Calculated properties

Formula; Space group; Case; Theory; Remark; Result; expt.
Al3BN4; P-43m, No. 215; at 4.5 GPa; r²SCAN; -; "cell length a 4.167 Å; ρ 3.392 g cm⁻³; avg. NN distance r_NN 1.728 Å; distance from boron to the closest atom in its first coordination shell 1.647 Å; longest B bond length in the first coordination shell 1.647 Å; volume change -1.805 %"; -
AlVO4; C2/m, No. 12; -; r²SCAN0; -; volume 10.7 Å³/atom; -
In2Hf2O7; C2/m, No. 12; on the lattice of Sc2Hf2O7; PBEsol; -; computed energy band gap 2.74 eV; -
NbCd3; Pm-3m, No. 221; -; PET-OMAD-S (machine-learned potential); -; volume 19.0 Å³/atom; volume = 18.72 Å³/atom (diffraction)
AuGaS2; I-42d; -; rSCAN; -; volume 21.4 Å³/atom; -
WAl2; Cmcm, No. 63; at 1.5 GPa; HSE06; -; lowest zone-center optical phonon frequency (negative if imaginary) 130.2 cm-1; -
Zr2Se; P-3m1; on the lattice of Zr2S; HSE12s; -; "average DOS within approximately ±0.2 eV of the Fermi level 0.255 states/eV per atom; mean Fermi velocity ⟨v_F⟩ 4.257 10⁵ m/s"; -
Mg4Sn3GeN8; P1, No. 1; -; PBEsol; -; computed energy band gap 1.42 eV; -
Sr2AuAs; R3m, No. 160; -; SCAN; doubtful: it includes the strain energy of another functional's geometry; formation energy from the elements -1.04 eV atom⁻¹; -
Ta2PtPd; Cmmm, No. 65; +1.5% biaxial strain in the (001) plane; LAK; -; volume 17.1 Å³/atom; -
Au2Cu; I4/mmm, No. 139; -; r²SCAN; -; compression modulus 155 GPa; -
InGa4P3As2; R3m, No. 160; +1.5% uniaxial strain along [11-20]; SevenNet-0+D3(BJ) (machine-learned potential); without LO-TO splitting; ω_max(Γ) 356 cm-1; -